compound, symmetry, case, functional, volume [Å3/atom], expt.
Al4 As3 Ga4 Sb5, P3m1, "(11-20) biaxial strain, ε = -1.5%", optPBE-vdW, 27.3, -
As1 Pt2 Sr1, I-42d, -, GGA-PBEsol, 26.0, -
Hf1 Mg3 Zr2, I4/mmm, -, PET-OMAD-S (machine-learned potential), 20.9, -
orthorhombic perovskite monostrontium ruthenate, -, -, MACE-MPA-0 (machine-learned potential), 12.5, volume = 12.08 Å³/atom (diffraction)
As1 In4 P1 Sb2, I-42m, -, PET-OMat-S (machine-learned potential), 32.1, -
Ag2 Li1 Rb1 Se2, C2/m, -, GGA-PBEsol, 30.3, -
B1 Pt6 Sc2, Fm-3m, -, SevenNet-0 (machine-learned potential), 15.5, -
As2 Cd1 Li2 Mg1, P-4m2, -, HSE, 20.0, -
C8H9N3O2S2, P-1, -, BEEF-vdW, 11.3, "volume = 10.53 Å³/atom (293 K, diffraction)"
Hf1 Pb1 S3, Pm-3m, -, MS2, 24.0, Hf1 Pb1 S3 (Pnma): volume = 23.40 Å³/atom (diffraction)
Al1 Fe5 Ni6, Immm, uniaxially strained by +1.5% along [001], PET-OMat-S (machine-learned potential), 11.4, -
Cd3 Ge1 S3 Te1, Amm2, "(001) biaxial strain, ε = -4.5%", GGA-PBEsol, 24.8, -